First-principles data

Crystal & Space group & System & Method & Remark & Result & expt. \\
\hline
monoclinic Ge7Ni7PtSi & Cm & - & PBE & doubtful: it includes the strain energy of another functional's geometry & formation energy -0.30 eV/atom & - \\
monoclinic AuBiNa4S4 & C2/m & ε = -3.6% along [010], all other strain components zero & PBEsol & - & mean nearest-neighbor separation 2.627 Å; shortest Bi nearest-neighbour distance 2.744 Å; longest Bi bond length in the first coordination shell 2.744 Å & - \\
ScNiBi & F-43m & on the lattice of ScNiSb & LDA & - & largest local magnetic moment (spin contribution) 0.000 Bohr magnetons; Voigt–Reuss–Hill shear modulus 71.79 GPa; Hill-averaged Young's modulus 185.1 GPa; C11 260.7 GPa; C12 88.94 GPa & - \\
InS & - & free-standing 2D crystal, in the unit cell of InSe & PBE+SOC & - & calculated lowest direct bandgap 1.125 eV & - \\
rhombohedral InN2Y & R-3m & - & TPSS & - & calculated lowest direct bandgap 1.955 eV & - \\
tetragonal AlCoCuNi & P4mm & - & MACE-MPA-0 (machine-learned potential) & - & formation energy -0.13 eV/atom & - \\
orthorhombic B4CoTm2 & Ibam & - & PBE & - & atomic volume 14.3 Å^3/atom & - \\
orthorhombic Mg2O12Sb3Ta & Cmm2 & - & MACE-MPA-0 (machine-learned potential) & - & atomic volume 11.6 Å^3/atom & - \\
SiGe & P63/mmc & - & LDA & - & formation energy 0.29 eV/atom & - \\
RbSnBr2I & P4/mmm & - & MS2 & - & CBM effective mass 0.08 m0 & - \\
hexagonal B2Co5Fe3Y2 & P6/mmm & - & PBE & - & length of lattice vector a 5.019 Å; c-axis lattice parameter 13.84 Å & - \\
O2Ti-II & - & -0.5% [001] uniaxial strain & SevenNet-l3i5+D3(BJ) (machine-learned potential) & without LO-TO splitting & maximum zone-center phonon frequency (no LO-TO splitting) 791 1/cm & unstrained O2Ti (P42/mnm): highest zone-centre phonon 828 cm⁻¹ (300 K, polarised Raman) \\